optPBE-vdW gives cubic Ir-Pd-Cu-Ga compound IrPdCuGa in F-43m, No. 216 a mean atomic volume of 14.1 Å³ per atom.
AM05 predicts that rhombohedral potassium niobium oxide in R3m, No. 160 (-1% biaxial strain in the (11-20) plane) has a mean atomic volume of 13.1 Å³ per atom. Measurements on unstrained KNbO3 (P4mm) find a volume of 12.98 Å³/atom (diffraction).
GGA-PBEsol predicts that Ca3Te2Se in Immm has a mean atomic volume of 29.2 Å³ per atom.
vdW-DF-cx predicts that cubic Ir-Ag compound IrAg3 in Pm-3m, No. 221 has a mean atomic volume of 16.1 Å³ per atom.
GGA-PBEsol predicts that rhombohedral Ba-Mg-Cu compound BaMg2Cu in R3m, No. 160 has a mean atomic volume of 28.0 Å³ per atom.
r2SCAN meta-GGA gives sperrylite (platinum diarsenide) a mean atomic volume of 18.1 Å³ per atom. When PtAs2 (Pa-3) is measured, the volume is 17.70 Å³/atom (diffraction).
r2SCAN meta-GGA predicts that tetragonal ordered Hf0.5Zr2.5As4 in I-4, No. 82 has a mean atomic volume of 19.4 Å³ per atom.
r2SCAN meta-GGA predicts that Ca2Mn2Ge2C in C2/m (remark: doubtful: the run may have ended in a false, metastable or unconverged electronic or spin state) has a mean atomic volume of 17.7 Å³ per atom.
HSE06 hybrid DFT predicts that cubic Pd-Li-Sn compound Pd2LiSn in Fm-3m, No. 225 has a mean atomic volume of 15.5 Å³ per atom. In experiments on Pd2LiSn (Fm-3m), the volume is 15.36 Å³/atom (diffraction).
DFT-LDA predicts that rhombohedral ordered SnSe0.5S1.5 in R-3m, No. 166 has a mean atomic volume of 22.9 Å³ per atom.
GGA-PBEsol gives hexagonal Zr4AsO2S in P-6m2, No. 187 a mean atomic volume of 15.0 Å³ per atom.
r2SCAN meta-GGA predicts that orthorhombic Ta-Ni compound Ta2Ni in Fmmm, No. 69 has a mean atomic volume of 15.4 Å³ per atom. In experiments on Ta2Ni (I4/mcm), the volume is 15.55 Å³/atom (diffraction).